Simulation summary

1. Mg3ZnO4 in Imm2: r²SCAN+D3(BJ) volume 11 Å³/atom
2. Cu2STe in I-42d: LDA volume 20 Å³/atom
3. AsGa4InP4 in C2: PBEsol volume 22 Å³/atom
4. AsNi2PPdRh in P4mm: LDA volume 12 Å³/atom
5. CdSSe2Zn2 in I-4m2: r²SCAN+D4 volume 23 Å³/atom
6. Br6GePbSn in P312: vdW-DF2 volume 37 Å³/atom
7. PbO in Fm-3m: PBEsol volume 17 Å³/atom; vs measured: PbO (P4/nmm): volume = 19.88 Å³/atom (300 K, diffraction)
8. Al5Fe in Pmma: MACE-MPA-0 (machine-learned potential) volume 15 Å³/atom